| Crystal | Space group | Case | Theory | Theoretical Eg (direct) [eV] | measured |
|---|---|---|---|---|---|
| In2GaAlO6 | R3 | +1.6% biaxial strain in the (0001) plane | HSE06@PBE | 3.347 | - |
| anatase-type SnO2 | I41/amd | - | HSE06 | 3.341 | SnO2 (P42/mnm): band gap 3.54 eV |
| RbSn2P3O12 | R-3 | +1.6% uniaxial strain along [0001] | LAK | 4.724 | - |
| trigonal Cu2InAlO4 | P-3m1 | - | r2SCANh | 2.687 | - |
| monoclinic GaAl3B2N6 | Cm | - | r2SCAN+rVV10 | 2.451 | - |
| In2PI | P-6m2 | - | rev-vdW-DF2 | 0.775 | - |
| monoclinic Mg3GeO4 | C2/m | - | HSE06@PBE | 3.072 | - |
| orthorhombic P2WO8 | Pnnm | - | RPBE | 1.613 | - |
| monoclinic Sc2GaAlO6 | Cm | -1% uniaxial strain parallel to [100] | PBEsol | 3.885 | - |
| BaO2 | I4/mmm | on the lattice of SrO2 | HSE06 | 4.127 | - |
| tetragonal SrSnN2 | P4/nmm | - | HSE06 | 1.864 | - |
| Sr2TiSnO6 | Pmm2 | - | HSE06+D3(BJ)-ATM | 4.428 | - |
| trigonal MgCd4ZnS6 | P3m1 | +2.4% biaxial strain parallel to (10-10), zero out-of-plane strain | GLLB-SC | 2.520 | - |
| CdZnSSe | P3m1 | +3% biaxial strain in the (11-20) plane | PW91 | 0.440 | Cd0.5Zn0.5S0.5Se0.5 (wurtzite, P63mc): band gap 2.43 eV (film, 300 K, optical transmission) |
| tetragonal Na3Cl2Br | I4/mmm | +1% (110) biaxial strain | HSE06@PBE | 5.821 | - |
| MgZnO2 | P3m1 | - | GW (G0W0@PBE) | 3.414 | MgZnO2 (alloy, P63mc): band gap 4.5 eV (film) |